Computed values

r²SCAN gives GdY2H4 (gadolinium yttrium hydride) in R-3m a mean atomic volume of 15.0 Å³/atom.
r²SCAN predicts that NaBeSbF6 in P21 has a formation energy of -2.92 eV atom⁻¹.
GGA-PBE predicts that Ti2FeNiSb2 in R3m (no spin) has a mean atomic volume of 17.3 Å³/atom.
r2SCANh predicts that silver thiophosphate in R3 has a net magnetization of 0.00 μB per atom.
r²SCAN predicts that GdCrNiB6 in Imm2 has a B_0 of 214 GPa.
HSE gives CsCuMg2Se3 in P42/mmc a theoretical electronic band gap of 1.75 eV.
GGA-PBE gives Cu5Ge2S7 in C2 a crystal density of 4.37 g/cc, an atomization energy per atom of 3.66 eV atom⁻¹ and a DOS at the Fermi level of 0.41 per eV per atom.
GGA-PBE gives KSnAs in P63mc a crystal density of 3.94 g/cc, an energy relative to the most stable decomposition products of -40 meV per atom and an atomization energy per atom of 2.74 eV atom⁻¹.
GGA-PBE predicts that LaCoAl4 in Pmma has a mean atomic volume of 18.3 Å³/atom. Experiment gives it a volume of 18.40 Å³/atom (diffraction).
r2SCAN+U predicts that AgMnF6 (silver manganese fluoride) in P4/m has a mean atomic volume of 14.8 Å³/atom.
r2SCAN+rVV10 gives chloryl fluoride in Cm a net magnetization of 0.00 μB per atom.
r²SCAN predicts that Pt2B (platinum boride) in Pnnm has a B_0 of 241 GPa.
r2SCAN+D4 gives (C2N2SCl2)(Cl2) in P2_1/m a formation energy of 0.02 eV atom⁻¹.
r²SCAN predicts that Y2NiSi3 (yttrium nickel silicide) in P6/mmm has a B_0 of 112 GPa.
HSE predicts that HfSnS3 (hafnium tin sulfide) in Pnma has a theoretical direct gap E_g^dir of 1.83 eV.
r²SCAN gives Mn3CoSb2 (manganese cobalt antimonide) in R3m a formation energy of -0.16 eV atom⁻¹.